PbGe₃O₈ (C2/m, No. 12), uniaxially strained by +0.8% along [010] / r2SCAN meta-GGA / cell length a 8.969 angstrom / length of lattice vector b 6.096 angstrom / cell length c 4.578 angstrom / ρ 7.341 g/cm³ / nearest-neighbor distance averaged over all atoms 1.916 angstrom / shortest Pb nearest-neighbour distance 2.123 angstrom
Ba₂ScFeO₆ (P4/mmm, No. 123), ↑↑ spin arrangement / GGA-PBEsol / cell length a 5.601 angstrom / cell length c 4.061 angstrom / ρ 6.145 g/cm³ / nearest-neighbor distance averaged over all atoms 2.088 angstrom
Mg₂Cd₅Te₇ (R3m, No. 160), (0001)-plane biaxial strain: +1.5% / HSE06 hybrid DFT / cell length a 4.692 angstrom / cell length c 78.19 angstrom / ρ 5.026 g/cm³ / nearest-neighbor distance averaged over all atoms 2.831 angstrom / shortest Cd nearest-neighbour distance 2.845 angstrom / first-shell Cd bond distance (max.) 2.860 angstrom
Si2GeSn (Pmm2), +1.5% biaxial strain in the (001) plane / r2SCAN meta-GGA / cell length a 4.121 angstrom / length of lattice vector b 4.142 angstrom / cell length c 5.734 angstrom / ρ 4.199 g/cm³ / nearest-neighbor distance averaged over all atoms 2.469 angstrom / shortest Ge nearest-neighbour distance 2.455 angstrom
In2O3 (Cmc21), -1.5% biaxial strain in the (001) plane / HSE06 hybrid DFT / cell length a 11.00 angstrom / length of lattice vector b 6.151 angstrom / cell length c 5.666 angstrom / ρ 4.808 g/cm³ / nearest-neighbor distance averaged over all atoms 1.998 angstrom / shortest O nearest-neighbour distance 1.968 angstrom; vs measured: unstrained In2O3 (cubic, Ia-3): density = 7.18 g/cm³ (298 K)
orthorhombic Ba₂In₂O₅, uniaxially strained by -2% along [010] / r2SCAN meta-GGA / cell length a 16.89 angstrom / length of lattice vector b 6.022 angstrom / cell length c 6.004 angstrom / ρ 6.356 g/cm³ / nearest-neighbor distance averaged over all atoms 2.212 angstrom / shortest Ba nearest-neighbour distance 2.644 angstrom; vs measured: Ba2In2O5 (Ima2): a = 16.754, b = 6.105, c = 5.973 Å (diffraction, on the paper's own axes)
NbWCN (Pm, No. 6) / r2SCAN meta-GGA / cell length a 5.434 angstrom / length of lattice vector b 3.170 angstrom / cell length c 5.978 angstrom / ρ 9.764 g/cm³ / nearest-neighbor distance averaged over all atoms 1.984 angstrom / conventional unit cell angle β 90.35 °
SeO₂ (Cc, No. 9) / HSE06+D3 / cell length a 7.992 angstrom / length of lattice vector b 13.58 angstrom / cell length c 4.295 angstrom / ρ 3.648 g/cm³ / nearest-neighbor distance averaged over all atoms 1.665 angstrom / conventional unit cell angle β 119.9 °; vs measured: SeO2 (downeyite, P42/mbc): density = 4.161 g/cm³ (X-ray)
C₈H₄N₂ (P2₁/c, No. 14), at a pressure of 0.5 GPa / HSE06+D3 / cell length a 3.822 angstrom / length of lattice vector b 6.978 angstrom / cell length c 11.66 angstrom / ρ 1.389 g/cm³ / nearest-neighbor distance averaged over all atoms 1.147 angstrom / shortest H nearest-neighbour distance 1.080 angstrom; vs measured: C8H4N2 (P21/c): a = 3.868, b = 7.08, c = 12.127 Å (single crystal, 293 K, single-crystal diffraction, on the paper's own axes)
VNiSi (Pnma, No. 62), uniaxially strained by +1.2% along [001] / r2SCAN meta-GGA / cell length a 5.980 angstrom / length of lattice vector b 3.460 angstrom / cell length c 6.970 angstrom / ρ 6.343 g/cm³ / nearest-neighbor distance averaged over all atoms 2.334 angstrom / shortest Si nearest-neighbour distance 2.249 angstrom; vs measured: VNiSi (Pnma): a = 5.956 Å (powder, Guinier X-ray diffraction, on the paper's own axes)
Al5InP2As4 (P3m1), +2% uniaxial strain along [1-100] / HSE06 hybrid DFT / cell length a 4.065 angstrom / cell length c 19.64 angstrom / ρ 3.660 g/cm³ / nearest-neighbor distance averaged over all atoms 2.442 angstrom / shortest In nearest-neighbour distance 2.554 angstrom / first-shell In bond distance (max.) 2.559 angstrom
Al₇As₃Bi₄ (R3m, No. 160) / r2SCAN meta-GGA / cell length a 4.284 angstrom / cell length c 73.77 angstrom / ρ 5.310 g/cm³ / nearest-neighbor distance averaged over all atoms 2.580 angstrom
MnPtCu₂ (P4/mmm, No. 123), at a pressure of 2.5 GPa / r2SCAN meta-GGA / cell length a 3.740 angstrom / cell length c 3.741 angstrom / ρ 11.96 g/cm³ / nearest-neighbor distance averaged over all atoms 2.645 angstrom
La3NbO7 (Cmcm), +1.6% uniaxial strain along [010] / HSE06 hybrid DFT / cell length a 11.07 angstrom / length of lattice vector b 7.693 angstrom / cell length c 7.757 angstrom / ρ 6.252 g/cm³ / nearest-neighbor distance averaged over all atoms 2.157 angstrom / shortest Nb nearest-neighbour distance 1.984 angstrom; vs measured: La3NbO7 (Cmcm): a = 11.176, b = 7.639, c = 7.761 Å (polycrystal, X-ray diffraction, on the paper's own axes)
NiWP2 (P63/mmc) / r2SCAN meta-GGA / cell length a 3.334 angstrom / cell length c 11.16 angstrom / ρ 9.414 g/cm³ / nearest-neighbor distance averaged over all atoms 2.340 angstrom
Be₂Cd₃SSe₄ (I4̄m2, No. 119), (001)-plane biaxial strain: +1.5% / HSE06 hybrid DFT / cell length a 3.997 angstrom / cell length c 29.16 angstrom / ρ 5.012 g/cm³ / nearest-neighbor distance averaged over all atoms 2.448 angstrom / shortest Se nearest-neighbour distance 2.304 angstrom / first-shell Se bond distance (max.) 2.622 angstrom
C₁₄H₈Se₂ (P2₁/c, No. 14), at a pressure of 6 GPa / HSE06+D3 (remark: doubtful: two programs disagree under rVV10) / cell length a 11.41 angstrom; vs measured: C14H8Se2 (P21/c): a = 12.037, b = 6.025, c = 8.42 Å (on the paper's own axes)
Pb2Pd3O5 (Cmmm), at 15 GPa / r2SCAN meta-GGA / cell length a 4.024 angstrom / ρ 10.42 g/cm³ / nearest-neighbor distance averaged over all atoms 2.114 angstrom
Na₂SeO₄ (Cmcm, No. 63), uniaxially strained by -0.75% along [010] / r2SCAN meta-GGA / cell length a 5.885 angstrom / length of lattice vector b 9.125 angstrom / cell length c 7.084 angstrom / ρ 3.299 g/cm³ / nearest-neighbor distance averaged over all atoms 1.834 angstrom / shortest O nearest-neighbour distance 1.643 angstrom; vs measured: unstrained Na2SeO4 (orthorhombic, Fddd): density = 3.213 g/cm³ (290.55 K)
V₃WCN₂ (Imm2, No. 44), (010)-plane biaxial strain: +2.4% / r2SCAN meta-GGA / cell length a 4.199 angstrom / length of lattice vector b 4.109 angstrom / cell length c 8.406 angstrom / ρ 8.625 g/cm³ / nearest-neighbor distance averaged over all atoms 2.049 angstrom / shortest N nearest-neighbour distance 2.055 angstrom
Hf₃Ge₂ (P4/mbm, No. 127) / r2SCAN meta-GGA / cell length a 7.115 angstrom / cell length c 3.703 angstrom / ρ 12.06 g/cm³ / nearest-neighbor distance averaged over all atoms 2.702 angstrom / shortest Ge nearest-neighbour distance 2.631 angstrom / first-shell Ge bond distance (max.) 2.843 angstrom; vs measured: a = 7.06, c = 3.72 Å (U3Si2 type)
TaMo3Se8 (P-6m2), -1.6% biaxial strain in the (0001) plane / r2SCAN+D3(BJ) / cell length a 3.289 angstrom / cell length c 26.07 angstrom / ρ 7.484 g/cm³ / nearest-neighbor distance averaged over all atoms 2.532 angstrom / shortest Ta nearest-neighbour distance 2.558 angstrom / first-shell Ta bond distance (max.) 2.558 angstrom
Cu2Se3 (Cmcm), +0.8% biaxial strain in the (010) plane / r2SCAN+rVV10 / cell length a 6.344 angstrom / length of lattice vector b 12.68 angstrom / cell length c 5.324 angstrom / ρ 5.644 g/cm³ / nearest-neighbor distance averaged over all atoms 2.395 angstrom / shortest Cu nearest-neighbour distance 2.434 angstrom
CsK₂AsO₄ (I4̄2m, No. 121), uniaxially strained by -1% along [110] / HSE06 hybrid DFT / cell length a 6.394 angstrom / cell length c 8.068 angstrom / ρ 3.524 g/cm³ / nearest-neighbor distance averaged over all atoms 2.128 angstrom / shortest Cs nearest-neighbour distance 3.234 angstrom / first-shell Cs bond distance (max.) 3.390 angstrom